* TiZrBa$_2$O$_6$ in Fm-3m, no. 225, at 20 GPa: DFT-LDA average volume per atom 12.1 Å³ per atom
* S in Pbam: PBE+D3(BJ) crystallographic density D$_x$ 2.667 g cm⁻³, mean NN distance 2.068 Å, cell length a 4.072 Å, cell parameter along the b axis 7.989 Å, c 2.455 Å, minimum nearest-neighbour distance for S 2.068 Å; vs lab value: S (rhombic α, Fddd): density = 2.07 g/cm³ (293 K)
* Ni$_8$PtFe$_3$ in Pmmm, no. 47, -1.5% biaxial strain in the (001) plane: MACE-MPA-0 (machine-learned potential) average volume per atom 11.5 Å³ per atom
* InBAl2Sb4 in Pm: PET-OMat-S+D3(BJ) (machine-learned potential) (remark: without LO-TO splitting) highest Γ-point phonon frequency 502 cm-1
* Ni$_2$SrSb$_2$ in P-4m2, no. 115: r²SCAN+rVV10 (remark: doubtful) average DOS within approximately ±0.2 eV of the Fermi level 0.489 states/eV per atom
* SnBrI in P3m1, no. 156, on the lattice of PbBrI: HSE06@PBE computed E$_{gap}$ 2.54 eV
* Pb$_4$SSe$_3$ in P-6m2, no. 187: DFT-LDA (remark: doubtful: it includes the strain energy of another functional's geometry) E$_f$ -0.38 eV/atom
* Sn2PtSSe5, sheet, +3% biaxial strain in its plane: PBE0@PBE (remark: doubtful) electron affinity χ 4.36 eV
* ZrVO4 in Pnna: PBE+U average volume per atom 10.7 Å³ per atom
* PdSe2 in Pa-3: rev-vdW-DF2 average volume per atom 20.1 Å³ per atom; vs lab value: PdSe2 (Pbca): volume = 21.20 Å³/atom (diffraction)
* NbMoCo6 in P4/mmm: DFT (PBE) average volume per atom 11.8 Å³ per atom
* Hf$_2$GeSiO$_8$ in Imm2, no. 44: r2SCAN meta-GGA E$_f$ -3.01 eV/atom
* TiHf$_2$SiO$_8$ in I-4m2, no. 119: DFT (PBEsol) average volume per atom 11.5 Å³ per atom
* 4H-SiC in P6$_3$mc, no. 186: r2SCAN meta-GGA E$_f$ -0.36 eV/atom; vs lab value: formation enthalpy = -66.6 kJ/mol, or -0.345 eV/atom (4H)
* L10 PtFe in P4/mmm, no. 123: revTPSS average DOS within approximately ±0.2 eV of the Fermi level 0.618 states/eV per atom, avg. Fermi velocity v$_F$ 5.348 10⁵ m/s, spin polarization near the Fermi level -38.36 %, largest on-site spin moment 2.918 Bohr magnetons; vs lab value: ordered moment = 2.8 μB (for Fe, by neutron diffraction, on a bulk sample)
* GaAlP$_2$ in F-43m, no. 216: PET-OMAD-S (machine-learned potential) E$_f$ -0.48 eV/atom
* SnZrSr$_2$O$_6$ in C2/m, no. 12: DFT (PBEsol) average volume per atom 13.8 Å³ per atom
* AlInO$_3$ in R-3c, no. 167: MACE-MPA-0+D3(BJ) (machine-learned potential) C44 86.64 GPa, ν (Hill average) 0.365, polycrystalline P-wave velocity 6.481 km/s, polycrystalline shear wave velocity 2.992 km/s, θ$_D$ from the mean sound velocity 465.2 K
* Sn$_3$TiO$_8$ in Fmm2, no. 42, at 3 GPa: DFT (PBEsol) cell length a 6.234 Å, cell parameter along the b axis 14.78 Å, c 13.85 Å, crystallographic density D$_x$ 2.769 g cm⁻³, mean NN distance 1.853 Å, average nearest-neighbor distance at the 4-coordinate Ti site 1.776 Å
* ScCoTe in F-43m: SevenNet-l3i5 (machine-learned potential) average volume per atom 18.6 Å³ per atom
* LuS$_2$ in P4/nmm, no. 129: SevenNet-l3i5 (machine-learned potential) E$_f$ -1.61 eV/atom
* Mo$_3$WS$_8$ in Pmm2, no. 25, +1.2% biaxial strain in the (010) plane: PBE+D3(BJ) (remark: doubtful) electron effective mass 0.73 mₑ
* Ti$_3$GeO$_8$ in Pm, no. 6: DFT (PBEsol) (remark: doubtful) reciprocal of the direction-averaged inverse hole effective mass 3.462 mₑ
* Ti$_2$Cr$_2$AgCuS$_8$ in Imm2, no. 44: r2SCAN meta-GGA average volume per atom 18.3 Å³ per atom
* SnSi$_5$C$_6$ in P3m1, no. 156: DFT (PBEsol) electron effective mass 0.41 mₑ
* Zr3HfO8 in Pmmm: DFT (PBEsol) (remark: doubtful) reciprocal of the direction-averaged inverse hole effective mass 0.701 mₑ
* PdPtSi in P-43m, no. 215: r2SCAN meta-GGA average DOS within approximately ±0.4 eV of the Fermi level 0.417 states/eV per atom
* TaFeSn$_2$O$_6$ in P4/mmm, no. 123: DFT (PBEsol) average DOS within approximately ±0.2 eV of the Fermi level 0.334 states/eV per atom, spin polarization near the Fermi level -55.04 %, largest on-site spin moment 2.832 Bohr magnetons
* 2H-SiGe, +1.2% uniaxial strain along [11-20]: BLYP energy relative to the unstrained structure 1.334 meV/atom, uniaxial stress (tension positive) 1.556 GPa
* TaK$_2$Cl$_6$ in Fm-3m, no. 225, +3% uniaxial strain along [110]: DFT (PBEsol) average volume per atom 26.0 Å³ per atom; vs lab value: unstrained TaK2Cl6 (Fm-3m): volume = 27.72 Å³/atom (293 K, diffraction)
* Sn$_5$In in F222, no. 22, -2% biaxial strain in the (001) plane: DFT-LDA average DOS within approximately ±0.2 eV of the Fermi level 0.511 states/eV per atom
* RbCsSiBrI$_5$ in Imm2, no. 44, +0.8% biaxial strain in the (001) plane: GLLB-SC (remark: doubtful) reciprocal of the direction-averaged inverse hole effective mass 0.968 mₑ